Within WC, RuWO5 [Amm2] (+1.5% biaxial strain in the (100) plane, other dimensions held) is found to have a calculated VBM–CBM gap of 0.00 eV.

Ba1 O3 Ti1 [Amm2, #38] ((010) in-plane biaxial strain of +1.5%, no out-of-plane cell relaxation) was studied in GW (G0W0@PBE), where its calculated VBM–CBM gap equals 3.75 eV. In experiments on unstrained Ba1 O3 Ti1 (perovskite, P4mm), the band gap is 3.3 eV (approximate).

Cd1 O2 Sn1 [Pm, #6] (pressure: 16 GPa) was studied in r2SCAN+D3(BJ), where its calculated VBM–CBM gap equals 0.00 eV.

Within PBEsol, Al1 As1 In1 Sb1 [Pm, #6] ([100] axis strained uniaxially by +2.25%) is found to have a calculated VBM–CBM gap of 0.00 eV.

ordered GaP₀.₅As₀.₅ [R3m, #160] (R3m-ordered, unlike-pair fraction 12%) was studied in HSE06, where its calculated VBM–CBM gap equals 1.65 eV. In experiments on GaP0.5As0.5 (alloy, F-43m), the band gap is 2.0 eV (300 K).

O3 Si1 Zn1 [Cm, #8] ((001) in-plane biaxial strain of +2%) was studied in HSE06@PBE, where its calculated VBM–CBM gap equals 2.90 eV.

C2 Li3 Sn1 [Imm2, #44] was studied in PBE, where its calculated VBM–CBM gap equals 0.28 eV.

ordered Si₀.₅Ge₂.₅N₄ [Pm, #6] was studied in PBE, where its calculated VBM–CBM gap equals 2.16 eV.